According to PBE, ordered Rb0.5Li0.5TaO3 (R32) has a calculated direct band gap of 2.392 eV.
At the MACE-MPA-0 (machine-learned potential) level, HfSn2SiO8 (Cmmm) shows a polycrystalline shear modulus in the Voigt-Reuss-Hill approximation of 106.6 GPa, a VRH Young's modulus of 270.8 GPa, a Hill-averaged Poisson ratio of 0.270, a longitudinal acoustic velocity (polycrystalline average) of 6.973 km s⁻¹, a transverse elastic wave velocity in the polycrystal of 3.914 km s⁻¹ and a θ_D^el of 576.7 K.
According to PBEsol, MnSO4 (Cmcm) has a largest on-site spin moment of 4.520 Bohr magnetons. Experiment gives MnSO4 (Cmcm) an ordered moment of 4.8 μB (for Mn, 4.2 K, neutron powder diffraction).
At the MACE-MPA-0 (machine-learned potential) level, rock-salt NaH shows a polycrystalline shear modulus in the Voigt-Reuss-Hill approximation of 16.47 GPa, a VRH Young's modulus of 39.93 GPa, an elastic tensor component C11 of 41.21 GPa, an elastic tensor component C12 of 14.04 GPa, an elastic tensor component C44 of 18.74 GPa and a Hill-averaged Poisson ratio of 0.212.